When LaNi2SbAs [Cmcm, no. 63] is calculated with r2SCAN (remark: without LO-TO splitting), the top optical phonon is 254 cm-1. When Mg2CdAu3Zn2 [Immm] is calculated with PBEsol, the lowest optical phonon at the zone centre (negative if imaginary) is 42.55 cm⁻¹. When MgYSn2 [P4/mmm, no. 123] is calculated with HSE06 (remark: doubtful: the k-mesh, or the interpolation on it, may be too coarse), the density of states within about 0.2 eV of the Fermi level is 0.459 states/eV per atom and the mean Fermi velocity is 6.907 10⁵ m/s. When La2B3C [Imm2, no. 44] is calculated with PET-OMAD-S (machine-learned potential) (remark: without LO-TO splitting), the top optical phonon is 750 cm-1. We ran SOGGA on TiMoP2 [P-3m1, no. 164] and found that its lowest optical phonon at the zone centre (negative if imaginary) is 232.2 cm⁻¹. We ran r²SCAN+SOC on In3PS3 [Cm, no. 8] (remark: doubtful: it includes the strain energy of another functional's geometry) and found that its energy of formation is -0.62 eV/atom. We ran MACE-MPA-0 (machine-learned potential) on SrCu2GeP [I4mm, no. 107] and found that its energy of formation is -0.47 eV/atom. We ran HSE06+D3(BJ) on Ti2GeAsTe2 [P-4m2, no. 115] and found that its elastic constant C33 is 43.18 GPa, its elastic constant C44 is 51.07 GPa and its Poisson's ratio (Hill average) is 0.210. When Y3Se2SF3 [R32, no. 155] is calculated with r2SCAN, the lattice constant a is 6.844 Å, the lattice constant c is 11.86 Å, the density is 5.322 g/cm³ and the mean distance to the nearest neighbour is 2.510 Å. We ran PBEsol on B3 BeS and found that its volume is 14.2 Å³/atom. When Ca2PbTe3 [Immm] is calculated with PBEsol, the highest zone-centre vibration of the computed cell is 189.2 cm⁻¹. We ran LAK on 3C-GeC (remark: doubtful: it includes the strain energy of another functional's geometry) and found that its energy relative to the R3m structure is -1.00 meV/atom. When Zr4TiGa [P4/mmm, no. 123] is calculated with HISS, the volume is 21.0 Å³/atom. We ran PBEsol on NiPdIn4 [P4/mmm, no. 123] and found that its lowest optical phonon at the zone centre (negative if imaginary) is 81.82 cm⁻¹, its resistivity from phonons at 300 K (in the basal plane) is 5.626 μΩ cm, its resistivity from phonons at 300 K (along c) is 6.652 μΩ cm, its electron-phonon coupling constant λ is 0.287 and its electrons' mean free path at 300 K is 16.20 nm. We ran LDA on CsRbSrS2O8 [R3m, no. 160] (remark: doubtful) and found that its hole mass (harmonic mean over directions) is 5.804 m_e. When CaZnO2 [R-3m, no. 166] is calculated with HSE06, the density is 3.505 g/cm³, the mean distance to the nearest neighbour is 1.910 Å, the lattice constant a is 3.579 Å, the lattice constant c is 17.61 Å and the mean distance from the Ca site to its 6 nearest neighbours is 2.381 Å. We ran r2SCAN on ordered Y2In1.5Ga0.5Se [Pm, no. 6] (uniaxial [010] strain of +1.6%) (remark: without LO-TO splitting) and found that its top optical phonon is 224 cm-1. When InGa3As4 [Pmm2] is calculated with HSE06, the energy of formation is -0.43 eV/atom. We ran PET-OMAD-S (machine-learned potential) on ordered Cd0.25Zn0.75Se0.75Te0.25 [Pmm2, no. 25] and found that its energy of formation is -0.56 eV/atom. When Au2AgZn [P4/mmm, no. 123] is calculated with AM05, the density of states within about 0.2 eV of the Fermi level is 0.263 states/eV per atom and the mean Fermi velocity is 11.54 10⁵ m/s. When B2S3 [Cmc2_1, no. 36] (uniaxial [100] strain of +0.5%) is calculated with HSE12s, the calculated band gap is 3.16 eV. Measurements on unstrained B2S3 (phase not stated) find a band gap of 3.7 eV. We ran r2SCAN on Ga2AlPSb2 [P3m1] (-0.75% uniaxial strain along [1-100]) and found that its volume is 26.0 Å³/atom. We ran MACE-MPA-0 (machine-learned potential) on ordered Cd0.4Zn0.6O [Cm, no. 8] and found that its lowest optical phonon at the zone centre (negative if imaginary) is 56.71 cm⁻¹. When NiAg5 [Cmmm, no. 65] (under biaxial strain of +1.5% in the (001) plane) is calculated with LDA (VWN), the density of states within about 0.2 eV of the Fermi level is 0.385 states/eV per atom. We ran optB88-vdW on GeC2N2S2 [P-1, no. 2] (remark: doubtful: it includes the strain energy of another functional's geometry) and found that its energy of formation is 0.08 eV/atom. We ran MS0 on Al2CO [R-3m] (at 6 GPa) and found that its volume is 9.6 Å³/atom. We ran r2SCAN on fcc Ir [Fm-3m] and found that its density of states within about 0.2 eV of the Fermi level is 0.890 states/eV per atom, its mean Fermi velocity is 8.088 10⁵ m/s, its Drude plasma energy (mean over directions) is 10.78 eV and its resistivity times mean free path, ρλ (mean over directions) is 3.732 10⁻¹⁶ Ω m². Experiment gives Ir (Fm-3m) a product of resistivity and mean free path of 3.8 10⁻¹⁶ Ω m² (film, 295 K, by Fuchs' model, Fuchs-Sondheimer fit of resistivity against thickness). We ran SG4 on Sc3RuPt2 [P4/mmm] and found that its volume is 16.8 Å³/atom. We ran SCAN+rVV10 on ordered In0.75Al0.25Sb [Pmm2, no. 25] and found that its volume is 33.0 Å³/atom. We ran PET-OMat-S (machine-learned potential) on CuGaSeTe [Cc, no. 9] and found that its lowest optical phonon at the zone centre (negative if imaginary) is 55.16 cm⁻¹. When anatase (TiO2) (sheared by +4.5% between the [100] and [001] axes) is calculated with PBEsol, the energy relative to the unstrained cell is 3.353 meV/atom and the shear stress is 2.112 GPa. When CsInSe2 [C2/c, no. 15] is calculated with LDA, the calculated band gap is 1.76 eV. Experiment gives CsInSe2 (phase not stated) a band gap of 2.81 eV.